Calculated properties

Task: estimate the GGA-PBEsol result for the (100) surface of ReCoB (Pnma) (5.6 Å film).
Answer: work function 5.33 eV

Task: estimate the HSE result for the marcasite-type ruthenium diantimonide(100) surface (15.0 Å thick film) (remark: doubtful: the step to a band edge, which was taken from another method's bands, may not hold here).
Answer: work function 4.82 eV

Q: What does r²SCAN give for the Ga2Li3(0001) surface (R-3m) (4.6 Å thick film) (remark: doubtful)?
A: The work function is 2.66 eV.

Q: What does r²SCAN give for a (111)-oriented surface of PdSe2 (palladium diselenide) (Pa-3) (3.7 Å thick film)?
A: The work function is 5.27 eV.
In the lab, PdSe2 (puckered pentagonal layered, Pbca) shows a work function of 4.88 eV (film, 20 layers, Kelvin probe force microscopy).

Q: What does GGA-PBE give for a lead atom occupying a scandium lattice site in a sheet of S3SbSc (25% Pb-doped) (remark: doubtful)?
A: The work function is 6.20 eV.

Q: What does r2SCAN+D3(BJ)+SOC give for a 2D form of Se4SnZr (P2/m) (2-layer-thick film)?
A: The work function is 6.05 eV.

Task: estimate the GGA-PBE result for the Nb2W(001) surface (Fmmm) (13.7 Å thick film).
Answer: work function 4.49 eV

Task: estimate the r²SCAN result for the C6Nb3TaV2(100) surface (C2/m) (13.8 Å thick film).
Answer: work function 4.12 eV

Q: What does r²SCAN give for a 2D form of ClI5Y6?
A: The work function is 4.38 eV.

Task: estimate the GGA-PBEsol result for a chlorine atom occupying a selenium lattice site (next to 1 Hf and 2 Ta) in a sheet of HfSe4Ta (12.5% Cl-doped, at an in-plane biaxial strain of -3%) (remark: doubtful).
Answer: work function 5.02 eV

Q: What does r²SCAN give for the 3C-silver(111) surface (9.6 Å thick film)?
A: The work function is 4.44 eV.
In experiments on it, the work function is 4.62 eV (fcc, (111) face, 295 K, UPS secondary electron cut-off).

Q: What does GGA-PBEsol give for a (001)-oriented surface of NbGe2 (niobium digermanide) (I4/mmm) (17.0 Å thick film)?
A: The work function is 4.21 eV.